First-principles data

According to HSE12s, Co4HfNbSi4 (space group No. 65) (+2.4% [100] uniaxial strain) has an atomic volume of 13 Å^3/atom. According to HSEsol, NiCuSb2 (space group P-3m1) (-2% biaxial strain in the (11-20) plane) has a near-Fermi-level density of states (DOS, window half-width ≈ 0.2 eV) of 0.268 states/eV per atom, an average vF of 9.537 10⁵ m/s, an E_strain of 8.432 meV per atom and an avg. in-plane stress (+ = tension) of -3.881 GPa. According to GGA-PBEsol, La3LuS6 (space group No. 156) has an electron effective mass m* of 0.76 m0. According to GGA-PBEsol, Sn2Ge3Si3 (space group No. 8) has a GH of 42.58 GPa, an E_Hill of 105.4 GPa, a maximum zone-centre vibrational frequency of the computational cell of 385.7 1/cm, an enthalpy of mixing ΔH_mix from the Cm end members Ge5Si3 and Sn5Si3 of 13.46 meV per atom, a ν (Hill average) of 0.237 and a Vickers hardness predicted by an empirical model of 6.430 GPa. According to r²SCAN+rVV10, Sn3Zn2SeSTe3 (space group No. 8) has an atomic volume of 30 Å^3/atom. At the GGA-PBEsol level, Cd4SnTe5 (space group No. 71) shows a near-Fermi-level density of states (DOS, window half-width ≈ 0.2 eV) of 0.182 states/eV per atom, a GH of 26.72 GPa, an E_Hill of 68.99 GPa, a ν (Hill average) of 0.291, a longitudinal wave speed cL in a polycrystal of 3.534 km s⁻¹ and a polycrystalline shear wave velocity of 1.919 km s⁻¹. At the r²SCAN level, CaPb4Se3S2 (space group No. 8) shows an a-axis lattice constant of 13.53 Å, a b-axis length of 6.064 Å, a unit-cell parameter c of 9.570 Å, a mass per unit volume of 6.995 g/cc, an average distance from each atom to its closest neighbor of 2.942 Å and a cell angle beta (conventional cell) of 135.0 degrees. At the GGA-PBEsol level, W2IrRh (space group No. 139) shows a C13 of 225.5 GPa, a C33 of 588.7 GPa, a C44 of 230.9 GPa, an intraband plasma frequency ωp (isotropic average) of 7.172 eV, a basal-plane Drude plasma energy ħω_p of 7.392 eV and an ωp ∥ c of 6.710 eV. According to LDA, scrutinyite-type SnO2 (shear strain of +5.4% between the [010] and [100] directions) has a direction-averaged optical dielectric constant of 4.546 and a direction-averaged n(0) of 2.132. In the lab, unstrained SnO2 (P42/mnm) shows a refractive index of 1.997 (at 589 nm). In the lab, unstrained SnO2 (rutile, P42/mnm) shows an electronic permittivity of 3.9. At the LDA level, Rb2CrH5 (space group No. 123) (remark: not the ground state; doubtful: it includes the strain energy of another functional's geometry) shows a ΔHf of -0.1 eV/atom. At the r²SCAN+rVV10 level, Nb3RuCN2 (space group No. 71) shows an atomic volume of 12 Å^3/atom. According to PET-OMat-S (machine-learned potential), 8H-SiC has an atomic volume of 10 Å^3/atom. In the lab, it shows a volume of 10.34 Å³/atom (8-layer polytype, diffraction). According to r²SCAN, MgSc2Hf (space group No. 123) has a ΔHf of 0.0 eV/atom. According to r²SCAN, Fr2Li2Hg2Te3Se (space group C2) has a mass per unit volume of 6.479 g/cc, an average distance from each atom to its closest neighbor of 2.995 Å, an a-axis lattice constant of 6.549 Å, a b-axis length of 15.80 Å, a unit-cell parameter c of 6.551 Å and a cell angle beta (conventional cell) of 90.27 degrees. According to HSE06, SrPtO3 (space group Imma) (-1% biaxial strain in the (100) plane) has an a-axis lattice constant of 5.538 Å, a b-axis length of 7.784 Å, a unit-cell parameter c of 5.643 Å, a mass per unit volume of 9.030 g/cc, an average distance from each atom to its closest neighbor of 2.084 Å and a shortest center-to-vertex distance in the Pt coordination polyhedron of 2.009 Å. At the GGA-PBEsol level, CdZnO2 (space group No. 115) (remark: without LO-TO splitting) shows a highest Γ-point phonon frequency of 495 1/cm. According to HISS, Ta4SiC (space group No. 10) has an atomic volume of 16 Å^3/atom. At the MACE-MPA-0 (machine-learned potential) level, Nb2FeMn (space group No. 225) shows a longitudinal wave speed cL in a polycrystal of 5.585 km s⁻¹, a polycrystalline shear wave velocity of 2.642 km s⁻¹ and an elastic Debye temperature θD of 363.0 K. According to PET-OMat-S (machine-learned potential), NbZr4Zn3 (space group No. 123) has a GH of 32.95 GPa, an E_Hill of 89.54 GPa, a C11 of 127.2 GPa, a C12 of 110.1 GPa, a C13 of 87.82 GPa and a C33 of 127.5 GPa. At the PET-OMat-S (machine-learned potential) level, IrNiCu (space group No. 107) (external pressure of 7.5 GPa) shows an atomic volume of 12 Å^3/atom. According to GGA-PBEsol, SrIrCuZn (space group No. 160) has an electrical resistivity at 300 K of 19 uOhm cm. According to LDA+U, Gd3CuO6 (space group No. 2) has an atomic volume of 13 Å^3/atom. According to r²SCAN, RbScC2S4O2 (space group No. 2) (remark: doubtful: the cell and its end members may not have kept one structure) has an enthalpy of mixing ΔH_mix from the R-3 end members RbScC2O6 and RbScC2S6 of 8.473 meV per atom. At the PET-OMat-S (machine-learned potential) level, LiAlI4 (space group No. 82) shows a lowest q = 0 optical phonon frequency ν_opt (minus sign if imaginary) of 23.37 1/cm.